First-principles data

- Ge3C in No. 156: MACE-MPA-0 (machine-learned potential) G_H 39.71 GPa, E_VRH 105.8 GPa, elastic tensor component C11 147.8 GPa, elastic tensor component C12 80.02 GPa, elastic tensor component C13 71.66 GPa, elastic tensor component C33 210.1 GPa
- YPS4 in No. 82: PET-OMAD-S (machine-learned potential) (remark: doubtful: the cell is unstable against strain in DFT) G_H 17.02 GPa, E_VRH 43.22 GPa, elastic tensor component C11 69.00 GPa, elastic tensor component C12 18.07 GPa, elastic tensor component C13 21.03 GPa, elastic tensor component C33 35.55 GPa
- Al2NP in No. 156: PET-MAD-S 1.6+D3(BJ) (machine-learned potential) G_H 63.19 GPa, E_VRH 162.7 GPa, elastic tensor component C11 202.4 GPa, elastic tensor component C12 69.26 GPa, elastic tensor component C13 91.00 GPa, elastic tensor component C33 254.2 GPa
- zinc-blende GaSb in No. 216: PET-OMat-S (machine-learned potential) G_H 30.08 GPa, E_VRH 74.00 GPa, elastic tensor component C11 74.13 GPa, elastic tensor component C12 31.41 GPa, elastic tensor component C44 37.85 GPa, VRH Poisson's ratio 0.230 [experiment: shear modulus = 35.4 GPa (zincblende, isotropic polycrystal average), Young's modulus = 88 GPa (zincblende, isotropic polycrystal average), C11 = 88.5 GPa (cubic, 298 K), C12 = 40.23 GPa (single crystal, 300 K), C44 = 43.16 GPa (298 K, ultrasonic wave velocities), Poisson's ratio = 0.31 (zincblende)]
- Mg7Ti in Fm-3m: MACE-MPA-0 (machine-learned potential) G_H 17.87 GPa, E_VRH 46.97 GPa, elastic tensor component C11 51.41 GPa, elastic tensor component C12 37.54 GPa, elastic tensor component C44 32.97 GPa, VRH Poisson's ratio 0.314
- TiNi3 in No. 221, at the lattice parameters of FeNi3: SevenNet-0 (machine-learned potential) G_H 75.35 GPa, E_VRH 205.6 GPa, elastic tensor component C11 327.6 GPa, elastic tensor component C12 214.5 GPa, elastic tensor component C44 91.31 GPa, VRH Poisson's ratio 0.364
- cubic CdTe: PBE G_H 12.21 GPa, E_VRH 33.26 GPa, elastic tensor component C44 17.21 GPa [experiment: shear modulus = 14 GPa (polycrystal, 298 K), Young's modulus = 36.5 GPa (polycrystal, 298 K, hot-pressed Irtran), C44 = 19.6 GPa (zinc blende)]
- NiAg11Sn3Sb in Pm: MACE-MPA-0 (machine-learned potential) G_H 17.28 GPa, E_VRH 47.78 GPa, VRH Poisson's ratio 0.383, longitudinal sound speed in the polycrystalline material 3.111 km/s, transverse sound velocity v_t of the polycrystalline aggregate 1.356 km/s, elastic-constant Debye temperature T_D 170.8 K
- MoZr2TiSi8 in No. 38: PET-OMAD-S (machine-learned potential) G_H 84.64 GPa, E_VRH 211.5 GPa, VRH Poisson's ratio 0.249, longitudinal sound speed in the polycrystalline material 7.062 km/s, transverse sound velocity v_t of the polycrystalline aggregate 4.082 km/s, elastic-constant Debye temperature T_D 546.9 K
- GeSnSTe in No. 160: MACE-MPA-0 (machine-learned potential) G_H 14.55 GPa, E_VRH 38.32 GPa, elastic tensor component C11 66.64 GPa, elastic tensor component C12 24.28 GPa, elastic tensor component C13 25.74 GPa, elastic tensor component C33 38.87 GPa
- RbOs2S6 in Fd-3m: MACE-MPA-0 (machine-learned potential) G_H 25.23 GPa, E_VRH 66.66 GPa, elastic tensor component C11 89.72 GPa, elastic tensor component C12 48.41 GPa, elastic tensor component C44 28.83 GPa, VRH Poisson's ratio 0.321
- cubic SrHfO3 in No. 221: r2SCAN G_H 109.8 GPa, E_VRH 273.8 GPa, elastic tensor component C11 376.6 GPa, elastic tensor component C12 81.83 GPa, elastic tensor component C44 90.04 GPa [experiment: SrHfO3 (orthorhombic perovskite, Pnma): shear modulus = 87.9 GPa (ceramic, 298 K, 91% dense, ultrasonic pulse-echo), Young's modulus = 220 GPa (ceramic, 298 K, 91% dense, ultrasonic pulse-echo)]
- ScInN2 in No. 65: PET-OMat-S (machine-learned potential) G_H 108.6 GPa, E_VRH 270.8 GPa, Γ-point frequency of the computational cell's topmost phonon branch 531.0 cm⁻¹, energy relative to the Amm2 ordering 2.167 meV per atom
- spinel ZnSc2O4: SevenNet-0 (machine-learned potential) G_H 61.94 GPa, E_VRH 162.5 GPa, elastic tensor component C11 208.6 GPa, elastic tensor component C12 111.7 GPa, elastic tensor component C44 72.96 GPa, VRH Poisson's ratio 0.312
- Mn4Se3Te in No. 25: MACE-MPA-0 (machine-learned potential) G_H 24.37 GPa, E_VRH 62.74 GPa
- CuAu-ordered Ga2SbAs: SevenNet-l3i5 (machine-learned potential) G_H 23.36 GPa, E_VRH 60.38 GPa, elastic tensor component C11 82.66 GPa, elastic tensor component C12 26.62 GPa, elastic tensor component C13 36.39 GPa, elastic tensor component C33 71.85 GPa
- K8Te3Se in Pm-3m: MACE-MPA-0+D3(BJ) (machine-learned potential) G_H 6.29 GPa, E_VRH 16.18 GPa, elastic tensor component C11 21.91 GPa, elastic tensor component C12 7.96 GPa, elastic tensor component C44 5.87 GPa, VRH Poisson's ratio 0.286
- MgZnGe2O6 in No. 146: SevenNet-0 (machine-learned potential) G_H 65.91 GPa, E_VRH 174.4 GPa, elastic tensor component C11 316.7 GPa, elastic tensor component C12 140.4 GPa, elastic tensor component C13 85.10 GPa, elastic tensor component C33 246.6 GPa
- InNbC2 in P63mc: PET-OMAD-S (machine-learned potential) G_H 40.73 GPa, E_VRH 111.6 GPa, elastic tensor component C11 221.6 GPa, elastic tensor component C12 139.6 GPa, elastic tensor component C13 106.2 GPa, elastic tensor component C33 169.4 GPa
- CdTi2SnO6 in No. 146: SevenNet-0 (machine-learned potential) G_H 24.76 GPa, E_VRH 68.10 GPa, elastic tensor component C11 207.9 GPa, elastic tensor component C12 120.1 GPa, elastic tensor component C13 86.45 GPa, elastic tensor component C33 68.43 GPa
- zinc-blende InP in No. 216: PBE G_H 31.78 GPa, E_VRH 81.19 GPa, ΔE relative to R-3m -105.4 meV per atom [experiment: shear modulus = 33 GPa, Young's modulus = 89 GPa]
- MoPb2 in No. 180: PET-MAD-S 1.6 (machine-learned potential) G_H 48.07 GPa, E_VRH 123.4 GPa, elastic tensor component C11 145.5 GPa, elastic tensor component C12 51.63 GPa, elastic tensor component C13 70.99 GPa, elastic tensor component C33 192.8 GPa
- InAlN2 in No. 166: PET-OMat-S (machine-learned potential) G_H 118.4 GPa, E_VRH 293.9 GPa, elastic tensor component C11 374.4 GPa, elastic tensor component C12 126.2 GPa, elastic tensor component C13 69.47 GPa, elastic tensor component C33 422.2 GPa
- SrZrNi2Sb2 in No. 160: MACE-MPA-0 (machine-learned potential) G_H 36.14 GPa, E_VRH 90.12 GPa, elastic tensor component C11 135.5 GPa, elastic tensor component C12 46.70 GPa, elastic tensor component C13 37.76 GPa, elastic tensor component C33 62.10 GPa